Cu3VO3Te in R3m | PBEsol | lowest zone-centre optic mode frequency (negative when imaginary) -47.93 cm⁻¹ | direction-averaged optical dielectric constant 6.756 | zero-frequency electronic refractive index (directional average) 2.599
LaPdGe2Si in I4mm | MACE-MPA-0 (machine-learned potential) (remark: without LO-TO splitting) | maximum zone-center phonon frequency (no LO-TO splitting) 302 cm⁻¹
intermetallic V2Ir3Ga in P4/mmm | r2SCAN (remark: without LO-TO splitting) | maximum zone-center phonon frequency (no LO-TO splitting) 320 cm⁻¹
Ca2MgSe3 in Immm | r2SCAN+D3(BJ)-ATM | static εr 18.9
In4AlAs4Sb in R3m | r2SCAN | lowest zone-centre optic mode frequency (negative when imaginary) 32.25 cm⁻¹
YCuSnSeS2 in Cc | HSE06 (remark: doubtful: it includes the strain energy of another functional's geometry) | excess enthalpy over a mechanical mixture of Ama2 YCuSnS3 and Ama2 YCuSnSe3 -3.824 meV atom⁻¹
intermetallic Nb3W2Mo in P2/m, uniaxially strained by +2.25% along [001] | PBEsol | lowest zone-centre optic mode frequency (negative when imaginary) 105.9 cm⁻¹
Mg2Cd3ZnSe6 (magnesium cadmium zinc selenide) in P-4m2 | PBEsol | cell volume per atom 26.4 A^3/atom
GaAlO3 (gallium aluminum oxide) in P2_1/m | TPSS | theoretical smallest direct gap 3.759 eV; vs observed: GaAlO3 (alloy, R-3c): band gap = 6.45 eV (film, XPS energy-loss onset)
Ba2CdB2O6 in C2/m, uniaxially strained by +1% along [010] | PBEsol | static εr 13.2
intermetallic Ir2CuZn5 in I4/mmm | MACE-MPA-0 (machine-learned potential) | enthalpy of formation -0.20 eV per atom
ScIrCoO6 (scandium iridium cobalt oxide) in P312, at the lattice parameters of LaIrCoO6 | PBEsol | mean nearest-neighbour (NN) spacing 1.980 Å | average distance from the Sc site to its 6 nearest neighbors 2.318 Å
intermetallic ZrRh2Cu in P4/mmm | HSE06 | enthalpy of formation -0.77 eV per atom
InBN2 in P-4m2, uniaxially strained by +3% along [001] | MS2 | cell volume per atom 10.0 A^3/atom
intermetallic Zr2MoAu in Fm-3m | r2SCAN | enthalpy of formation -0.27 eV per atom
RbLiCdF6 in P312 | PBEsol | stiffness matrix element C33 33.74 GPa | stiffness matrix element C44 11.80 GPa | Poisson's ratio (Voigt–Reuss–Hill average) 0.350 | aggregate compressional wave velocity VP 3.200 km/s | transverse elastic wave velocity in the polycrystal 1.535 km/s | θD from elastic constants 200.3 K
Ag2AsPN4 in I-4 | RS-DDH | theoretical E_gap 2.74 eV
MnOsAl in P4/nmm, -1% uniaxial strain along [100] | PBEsol (remark: without LO-TO splitting) | maximum zone-center phonon frequency (no LO-TO splitting) 383 cm⁻¹
BeGaAlSe4 (beryllium gallium aluminum selenide) in I-4, +1.6% (001) biaxial strain, out-of-plane dimension fixed | PBEsol | lowest zone-centre optic mode frequency (negative when imaginary) 90.64 cm⁻¹
Hf3ZrV4Ge4 (hafnium zirconium vanadium germanide) in I4mm | PBEsol | cell volume per atom 16.2 A^3/atom
Ga4AlP2As3 in R3m, +3% biaxial strain parallel to (0001) | r2SCAN | cell volume per atom 22.8 A^3/atom
intermetallic TaVMoCu in F-43m | PBEsol | aggregate compressional wave velocity VP 4.845 km/s | transverse elastic wave velocity in the polycrystal 1.875 km/s | θD from elastic constants 259.4 K
Zn2Si2P2SbAs in P1 | r2SCAN | hole effective mass (harmonic mean over directions) 0.208 mₑ | highest Γ-point phonon frequency of the simulation cell 465.1 cm⁻¹ | excess enthalpy over a mechanical mixture of Cc ZnSiPAs and Cc ZnSiPSb 13.69 meV atom⁻¹
Zr3CuAu2Ga3Sn3 in P-1, -3% (010) biaxial strain, out-of-plane dimension fixed | r2SCAN (remark: without LO-TO splitting) | maximum zone-center phonon frequency (no LO-TO splitting) 250 cm⁻¹